Computed values

## ScPbIO₆ in P312, trigonal, in the GaPbIO₆ lattice
DFT-HSE06 results
calculated band gap: 3.65 eV

## TiNb₃S₈ in P3̄m1, trigonal, -1% (0001) biaxial strain
SOGGA11 results
calculated band gap: 0.00 eV

## BaMg₂Si₂O₇ in C2/c, monoclinic, +3% (001) biaxial strain
rigid-ion Morse (force field) results
lowest optical phonon at the zone centre (negative if imaginary): 44.80 cm⁻¹

## Fe₅Ga₇ in I4mm, tetragonal
MACE-MPA-0 (machine-learned potential) results
volume: 15.4 Å³/atom

## FeTl₁₂ in Im3̄, cubic
mBEEF results
net magnetic moment: 0.21 μB/atom

## ZrSn₃Se₈ in Cm, monoclinic
rev-vdW-DF2 results
formation energy: -0.56 eV/atom

## NaDyO₂ in R3̄m, rhombohedral
DFT-PBEsol results
density: 6.603 g/cm³
mean distance to the nearest neighbour: 2.338 Å
lattice constant a: 3.387 Å
lattice constant c: 16.52 Å
mean distance from the Na site to its 6 nearest neighbours: 2.515 Å

## AgCu₂Cl₄ in P4̄2m, tetragonal, under 2 GPa pressure
r²SCAN-L results
calculated band gap: 0.00 eV

## IrGe in P63/mmc
PET-OMAD-S (machine-learned potential) results
volume: 16.0 Å³/atom
expt.: IrGe (Pnma): volume 15.37 Å³/atom (diffraction)

## ordered ZnAs₀.₇₅P₁.₂₅ in P1, triclinic
DFT-PBEsol results
mean electron effective mass: 0.52 m_e

## TiV₃Te₈ in R3̄m, rhombohedral, up-up-down spin configuration
HSE06+D3(BJ) results
density of states within about 0.4 eV of the Fermi level: 0.355 states/eV per atom
spin polarisation near the Fermi level: 2.05 %
largest spin moment on one atom: 1.813 μB
energy relative to the parallel start: 36.29 meV per V atom

## HfTiVN₄ in Cmc2₁, orthorhombic
GFN1-xTB (tight binding) results
remark: doubtful: it relaxed to a cell whose proportions differ from the given one's by over 8%
volume: 8.7 Å³/atom

## TaVCo in P4/nbm, tetragonal
DFT-r2SCAN results
density of states within about 0.4 eV of the Fermi level: 1.021 states/eV per atom

## PbV₂O₆ in P3̄1m, trigonal
DFT-HSE06 results
calculated smallest direct gap: 1.801 eV
hole mass (harmonic mean over directions): 0.585 m_e
expt.: PbV2O6 (Pnma): band gap 2.6 eV

## tetragonal Sr₂NiWO₆
HSEsol results
calculated band gap: 3.82 eV
expt.: band gap 3.3 eV (powder, UV-vis diffuse reflectance)

## InGa2N2Sb in P3m1, on the lattice of InAl2N2Sb
DFT-HSE06 results
calculated band gap: 0.00 eV

## C18H12AgS12 in P-1
HSE06+D3(BJ) results
bulk modulus: 16 GPa

## Ti₂MoWPt₂Al₁₀ in Fmm2, orthorhombic, under 5 GPa pressure
DFT-r2SCAN results
calculated band gap: 0.00 eV

## NbNiMo₄ in Cmmm, orthorhombic
SevenNet-0 (machine-learned potential) results
volume: 15.6 Å³/atom

## CoNi₂In₃ in P4/mmm, tetragonal
DFT-r2SCAN results
formation energy: -0.04 eV/atom

## AgCu₂GaTe₄ in Fmm2, orthorhombic
DFT-PBEsol results
density of states within about 0.4 eV of the Fermi level: 0.545 states/eV per atom

## Hg₃Cd₅S₇Se in P3m1, trigonal
PET-MAD-S 1.6 (machine-learned potential) results
remark: without LO-TO splitting
highest zone-center phonon frequency: 295 cm-1

## LiNbO3-type ZnTiO3 in R3c
PET-OMat-S (machine-learned potential) results
elastic constant C44: 54.26 GPa
Poisson's ratio (Hill average): 0.331
longitudinal speed of sound in a polycrystal: 7.057 km/s
transverse speed of sound in a polycrystal: 3.545 km/s
elastic Debye temperature: 537.9 K

## Ta8N in P42/mnm
DFT-PBEsol results
lowest optical phonon at the zone centre (negative if imaginary): 61.68 cm⁻¹

## C₆H₈Cl₂N₂Pd in P2/c, monoclinic, +1% (010) biaxial strain
r²SCAN+rVV10 results
longest distance from N to its first shell of neighbours: 1.028 Å

## YSc₂AlN₄ in C2/m, monoclinic
PET-OMat-S (machine-learned potential) results
bulk modulus: 183 GPa

## L10 PtFe in P4/mmm, tetragonal
DFT (LDA) results
remark: not the ground state
density of states within about 0.4 eV of the Fermi level: 1.222 states/eV per atom
largest spin moment on one atom: 2.808 μB
expt.: ordered moment 2.8 μB (for Fe, by neutron diffraction, on a bulk sample)

## Mo₂Re₂S₃Te₅ in P3m1, trigonal, under 1.5 GPa pressure
rVV10 results
net magnetic moment: 0.02 μB/atom

## Lu₄P₃Bi in Pm3̄m, cubic
vdW-DF2 results
calculated band gap: 0.00 eV

## CaCuF₆ in C2/m, monoclinic
DFT-r2SCAN results
remark: doubtful: it includes the strain energy of another functional's geometry
formation energy: -2.35 eV/atom

## B1 PbS, -0.5% (110) biaxial strain
AM05 results
energy relative to the unstrained cell: 0.430 meV/atom
mean in-plane stress, positive in tension: -0.535 GPa

## LiScSn₂O₆ in R3, rhombohedral
SevenNet-0+D3(BJ) (machine-learned potential) results
formation energy: -2.29 eV/atom